When the (110) surface of W2CoNi (Pmmm) (8.6 Å film) is calculated with AM05, the density of states within about 0.2 eV of the Fermi level is 0.986 states/eV per atom. When In2NAs (P3m1) is calculated with DFT (PBEsol), the volume is 21.2 Å³/atom. When the Bi(Mo) defect (site 1 of 2) in MoN (P63/mmc) (1 in every 16 substituted) is calculated with DFT-LDA, the substitution energy is 6.72 eV. We ran DFT (PBEsol) on a slab model of the (001) surface of TaC (about 9 Å thick, with titanium in place of the outermost tantalum) and found that its work function is 4.13 eV. We ran DFT (PBEsol) on CoPd (P-6m2) and found that its density of states within about 0.2 eV of the Fermi level is 1.013 states/eV per atom, its mean Fermi velocity is 3.356 10⁵ m/s, its spin polarisation near the Fermi level is -72.74 % and its largest spin moment on one atom is 1.942 μB. Experiment gives CoPd (alloy, Fm-3m) an ordered moment of 2 μB (for Co, neutron diffuse scattering). When the orthorhombic RuB2 (100) surface (film thickness 8.5 Å) is calculated with r2SCAN meta-GGA, the density of states within about 0.2 eV of the Fermi level is 0.267 states/eV per atom. We ran DFT (PBE) on Ti2AuCuSi4 (P-4m2) and found that its density of states within about 0.4 eV of the Fermi level is 0.446 states/eV per atom. We ran HSE06@PBE on a sheet of Ge4SSeTe2 (Pm) (1 layer) (remark: doubtful) and found that its ionization potential is 4.72 eV. When Sr2RuFeO6 (Fm-3m) is calculated with DFT (PBE) (remark: not the ground state), the formation energy is -1.90 eV/atom. We ran DFT (PBE) on the Al(Sn) defect in SnSe2O6 (Pa-3) (1 in every 4 substituted) (remark: doubtful) and found that its substitution energy is -1.74 eV. When YScTaNbO8 (P2) is calculated with SevenNet-0+D3(BJ) (machine-learned potential), the volume is 12.3 Å³/atom. When Mg2CdZnSO3 (Pm) is calculated with DFT (PBEsol), the density is 4.289 g/cm³, the mean distance to the nearest neighbour is 2.037 Å, the lattice constant a is 5.650 Å, the lattice constant b is 3.512 Å, the lattice constant c is 5.979 Å and the β of the conventional cell is 90.46 °. We ran optB88-vdW on a two-dimensional structure of HfPtSe2Te2 (Pm) (1 monolayer) (remark: doubtful: it includes the strain energy of another functional's geometry) and found that its formation energy is -0.57 eV/atom. We ran AM05 on the V(S)^0 defect in BiSI (Pnma) (24-atom supercell, elemental reference states) (remark: doubtful: it includes the strain energy of another functional's geometry) and found that its formation energy is 1.21 eV. We ran optB88-vdW on a two-dimensional structure of WSSe (P-3m1) (1 monolayer) (remark: doubtful) and found that its electron affinity is 3.41 eV. When In2Ga3AlN6 (Cm) is calculated with MACE-MPA-0 (machine-learned potential), the volume is 12.8 Å³/atom. We ran DFT (PBE) on the MgZn2-type HfAl2 (10-10) surface (film thickness 13.6 Å) and found that its calculated band gap is 0.00 eV. We ran r2SCAN meta-GGA on the pyrite-type OsSe2 (001) surface (film thickness 11.9 Å) and found that its electron affinity is 4.69 eV. We ran HSE06@PBE on the Zn3STe2 (11-20) surface (P3m1) (film thickness 6.2 Å) and found that its calculated smallest direct gap is 2.771 eV. We ran DFT (PBE) on the Li(i)^0 defect in Ga4AlAs5 (I-4) (30-atom supercell, elemental reference states) (remark: doubtful: it includes the strain energy of another functional's geometry) and found that its formation energy is 0.54 eV. We ran r2SCAN+D3(BJ) on ScGaYAlN4 (Pm) and found that its electron effective mass is 0.32 m_e. We ran SCAN on a neutral Sb vacancy (site 2 of 4) in a sheet of Ge2Sb4Se3Te5 (28-atom cell) (remark: doubtful) and found that its work function is 5.80 eV. We ran MACE-MPA-0 (machine-learned potential) on a neutral S vacancy (next to 1 Cd and 3 Hg) in Cd5HgS2Se4 (P3m1) (36-atom cell, from the pure elements) and found that its formation energy is 1.16 eV. We ran DFT (PBEsol) on Zr4CP4 (I4/mmm) and found that its volume is 23.6 Å³/atom. We ran DFT-LDA on Ni substituting for Cu in Sr2CuO4 (I4/mmm) (1 in 5) (remark: doubtful) and found that its density of states within about 0.4 eV of the Fermi level is 0.470 states/eV per atom and its spin polarisation near the Fermi level is -9.42 %. When HfO2 (P42/nmc) is calculated with DFT (PBEsol), the volume is 10.9 Å³/atom. In the lab, HfO2 (P21/c) shows a volume of 11.53 Å³/atom (diffraction). When the Si(N)^0 defect in willemite-II Si3N4 (28-atom supercell) is calculated with DFT (PBE), the mean outward shift of the defect site's first shell of neighbours is 0.325 Å and the largest shift of a host atom is 0.325 Å. When Mo4W2CoIr (Pm) is calculated with DFT (PBE), the mean distance from Mo to its 14 nearest neighbours is 2.880 Å and the mean distance from W to its 14 nearest neighbours is 2.878 Å. We ran PBE0@PBE on the SnS2 (110) surface (I-42d) (film thickness 10.8 Å) and found that its electron affinity is 4.46 eV. In experiments on SnS2 (P-3m1), the electron affinity is 4.2 eV. We ran r2SCAN meta-GGA on the Nb(Sn) defect (site 1 of 2) in a sheet of TaSn3Se8 (1 in every 6 substituted) and found that its work function is 5.52 eV. We ran DFT (PBEsol) on LaAu (Pm-3m) and found that its volume is 25.6 Å³/atom. We ran DFT (PBE) on SrFeCO2 (P4/mmm) and found that its density of states within about 0.4 eV of the Fermi level is 0.433 states/eV per atom, its spin polarisation near the Fermi level is -21.33 % and its largest spin moment on one atom is 2.009 μB.